{"compound": "Au₄V", "space_group": "I4/m", "method": "LDA", "average volume per atom [Å^3/atom]": 16}
{"compound": "Cs2AgSbBr6 double perovskite", "space_group": "Fm-3m", "experimental value": "a = 11.158 Å (single crystal, single-crystal X-ray diffraction)", "method": "r2SCAN", "a-axis length [Å]": 11.23, "ρ [g/cm3]": 4.570, "mean nearest-neighbor separation [Å]": 3.037, "shortest center-to-vertex distance in the Ag coordination polyhedron [Å]": 2.814, "longest Ag bond length in the first coordination shell [Å]": 2.814}
{"compound": "Ga₃O₇P", "space_group": "R3m", "experimental value": "density = 4.807 g/cm³ (single crystal, 293 K, X-ray density, single-crystal XRD), a = 7.885, c = 6.727 Å (293 K, diffraction)", "method": "PBEsol", "ρ [g/cm3]": 4.786, "mean nearest-neighbor separation [Å]": 1.718, "a-axis length [Å]": 7.916, "unit-cell edge length c [Å]": 6.755, "mean bond length between the Ga site and its 4 nearest neighbours [Å]": 1.885}
{"compound": "CsCl-type RbBr", "space_group": "Pm-3m", "experimental value": "RbBr (Fm-3m): volume = 40.65 Å³/atom (diffraction)", "method": "PBE+D3(BJ)", "average volume per atom [Å^3/atom]": 35}